DFT results

DFT (r2SCAN) predicts that Te on the S site in Mg3SSe2 in #9 (1 out of 6) has a calculated widest gap in the density of states around EF of 3.155 eV and a calculated highest occupied to lowest unoccupied eigenvalue gap of 3.155 eV.
DFT (r2SCAN) gives a neutral vacancy on the Sr sublattice in Sr2LaTaO6 in #14 (40-site supercell) a total spin moment ms of the cell of 0.000 μ_B.
hybrid DFT (HSE06) predicts that La2ScAlO6 in #14 has a calculated widest gap in the density of states around EF of 5.911 eV and a calculated highest occupied to lowest unoccupied eigenvalue gap of 5.911 eV.
DFT-PBEsol predicts that Ge on the Bi site (9-fold site) in Ca5Bi3O in #69 (1 out of 12) has a mean density of states in a window of roughly ±0.4 eV centred on EF of 0.183 states/eV per atom.
PBEsol+DMFT gives Zr on the Ti site in NiCr2TiO6 in #146 (1 out of 4) a long-time d-shell moment in the paramagnet (maximum over sites) of 2.911 μ_B and a largest instantaneous d-shell magnetic moment of 3.056 μ_B.
DFT-PBEsol predicts that TiRh5Ga4 in P4/mmm has a calculated electronic band gap of 0.00 eV.
DFT-PBEsol predicts that CeSbTe in #129 has a lattice constant a of 4.318 Å, a c-axis length of 9.051 Å, a density ρ of 7.666 g cm⁻³, a nearest-neighbor distance averaged over all atoms of 3.129 Å and a shortest interatomic contact of 3.053 Å. In experiments on it, a = 4.37 Å (diffraction).
DFT (r2SCAN) gives the SrPtGa3(100) surface in #107 (6.5 Å thick) a work function φ of 3.81 eV.
DFT (r2SCAN) gives a neutral F interstitial in Zn3GeTe2F6 in C2 (36-atom cell) a total spin moment ms of the cell of 1 μ_B and a largest single-site spin moment (m_max) of 0.438 μ_B.
DFT-PBEsol predicts that Zn on the In site (site 1 of 4) in In4Ga3As3Sb4 in #1 (1 out of 8) has a substitutional energy of 0.23 eV.
DFT (r2SCAN) gives Br on the Te site (3-fold site) in Sn2Te3 in #166 (1 out of 21) (remark: doubtful: it includes the strain energy of another functional's geometry) a substitutional energy of -0.79 eV.
DFT (r2SCAN) predicts that Zn on the Fe site (next to 4 Fe and 4 Sn) in Fe3Sn in #225 (4.17% Zn substitution) has a mean density of states in a window of roughly ±0.4 eV centred on EF of 0.718 states/eV per atom, a spin polarization ratio near the Fermi energy of -56.66 %, a total spin moment ms of the cell of 58.02 μ_B and a largest single-site spin moment (m_max) of 2.823 μ_B.
r²SCAN+SOC gives Ag on the In site in Mg7In in #12 (1 out of 4) (remark: doubtful: it includes the strain energy of another functional's geometry) a substitutional energy of 0.24 eV.
r²SCAN+SOC gives Ti2Co3Ni4Al5 in #99 a mean density of states in a window of roughly ±0.4 eV centred on EF of 0.648 states/eV per atom.
PET-OMat-S (machine-learned potential) predicts that As on the P site in BaPd2PSb in #69 (1 out of 6) has a substitutional energy of 0.00 eV.
DFT (LDA) predicts that the neutral Pd self-interstitial in IrPd3Ni4Si8 in #8 (32-atom host supercell, chemical potentials taken from the elemental phases) (remark: doubtful: it includes the strain energy of another functional's geometry) has an energy of formation of -0.32 eV.
PET-OMat-S (machine-learned potential) predicts that Ta substituting for Pu in SrPuO4 in R-3m (1 in 4) has a substitutional energy of 0.85 eV.
DFT (r2SCAN) gives CoCu3Al5 in #119 (remark: doubtful) a lowest q = 0 optical phonon frequency ν_opt (minus sign if imaginary) of 101.8 1/cm.
PBEsol+DMFT predicts that Sr2Rh2GeSi in #99 has a long-time d-shell moment in the paramagnet (maximum over sites) of 0.000 μ_B and a largest instantaneous d-shell magnetic moment of 1.145 μ_B.
hybrid DFT (HSE06) gives the (001) surface of MnGaGe in I4/mmm (23.0 Å film) a mean density of states in a window of roughly ±0.2 eV centred on EF of 0.308 states/eV per atom, a spin polarization ratio near the Fermi energy of -16.94 % and a largest single-site spin moment (m_max) of 3.652 μ_B.
PET-OMat-S (machine-learned potential) gives In on the Ag site in AgCu6 in #148 (1 out of 4) a substitutional energy of -0.17 eV.
MACE-MPA-0+D3(BJ) (machine-learned potential) predicts that Se on the O site in antiperovskite Ba3SnO in #221 (1 out of 8) has a substitutional energy of 3.64 eV.
DFT (r2SCAN) gives Ti6VMoC6N2 in #6 a mean separation ⟨d⟩ between molybdenum and its 6 closest neighbors of 2.152 Å and a mean separation ⟨d⟩ between vanadium and its 6 closest neighbors of 2.116 Å.
DFT (r2SCAN) gives the Rh3Pt7(100) surface in #12 (6.9 Å thick) (remark: doubtful) a mean density of states in a window of roughly ±0.2 eV centred on EF of 1.625 states/eV per atom.